DFT results

HfPbO4 (I-4m2) was studied in revTPSS, where its volume equals 15.3 Å³/atom. Al₂ZnAuY (I4mm, no. 107) was studied in DFT (r2SCAN), where its volume equals 18.9 Å³/atom. When PbCl4 (C2/c) is measured, the volume is 30.40 Å³/atom (150 K, diffraction). PbCl4 (I-42m) was studied in PET-OMat-S+D3(BJ) (machine-learned potential), where its volume equals 31.4 Å³/atom. Within r²SCAN+D3(BJ), hafnium molybdate (P3̄m1, no. 164) is found to have a volume of 15.8 Å³/atom.